Q: What does PET-MAD-S 1.6 (machine-learned potential) give for K$_2$Li$_4$PSb (Pmm2)?
A: The average volume per atom is 24 Å³ per atom.

Q: What does LDA give for Rb$_5$TlC$_2$O$_6$F$_2$ (Pm)?
A: The calculated band gap E$_g$ is 3.5 eV.

Task: estimate the PBEsol result for Ga5P4As (Imm2) (remark: without LO-TO splitting).
Answer: maximum zone-center phonon frequency (no LO-TO splitting) 379 cm⁻¹

Q: What does optPBE-vdW give for Hf2S (P63/mmc) (+2.4% uniaxial strain along [11-20])?
A: The average volume per atom is 20 Å³ per atom.

Q: What does HISS give for La$_2$Rh$_4$NiPdB$_2$ (I4/mmm) (under uniaxial strain of +3% in the [001] direction)?
A: The calculated band gap E$_g$ is 0.0 eV.

Task: estimate the HSE06 result for Pb4GeSn3 (P2).
Answer: lowest optical phonon frequency at Γ (imaginary shown as negative) 10.74 cm⁻¹

Q: What does DD-PBE0 give for yellow mercury diiodide (Cmc2$_1$) (P = 2 GPa)?
A: The calculated direct gap E$_g$,dir is 2.765 eV.
In the lab, HgI2 (tetragonal, P42/nmc) at ambient pressure shows a band gap of 2.13 eV (300 K, direct).

Q: What does TPSS give for Zr3S4Te2 (P-3m1)?
A: The density of states N(E) averaged over approximately E$_F$ ± 0.2 eV is 0.253 states/eV per atom.

Task: estimate the rVV10 result for BiSb$_3$Te$_6$ (Pm).
Answer: bulk elastic modulus 34 GPa
In experiments on BiSb3Te6 (alloy, R-3m), the bulk modulus is 39 GPa (ultrasonic pulse-echo).

Task: estimate the PBEsol result for V4ZnAlC2 (P-6m2).
Answer: formation energy from the elements -0.5 eV/atom

Q: What does TASK give for double perovskite barium manganese tungstate (remark: not the ground state)?
A: The largest atomic spin magnetic moment is 4.526 Bohr magnetons.
When it is measured, the ordered moment is 4.5 μB (for Mn, give or take 0.1, at 2 K, by neutron diffraction, on a powder).

Task: estimate the PBEsol result for dipotassium diselenide (KSe) (Immm).
Answer: average volume per atom 35 Å³ per atom

Q: What does PET-MAD-S 1.6+D3(BJ) (machine-learned potential) give for Al$_5$As$_3$Sb$_2$ (R3m)?
A: The Hill shear modulus is 33.88 GPa, the Hill Young's modulus E$_H$ is 85.90 GPa, the C11 is 110.4 GPa, the C12 is 38.86 GPa, the C13 is 32.51 GPa and the C33 is 126.5 GPa.

Q: What does LDA give for InGaAl₂Sb₄ (Cm, #8)?
A: The hole effective mass (harmonic mean over directions) is 0.090 m0.

Task: estimate the r2SCAN result for MgCdZnTe$_3$ (R3m).
Answer: electron band mass 0.14 m0

Q: What does r2SCAN give for cubic tricopper nitride?
A: The average volume per atom is 14 Å³ per atom.
Experiment gives it a volume of 13.87 Å³/atom (diffraction).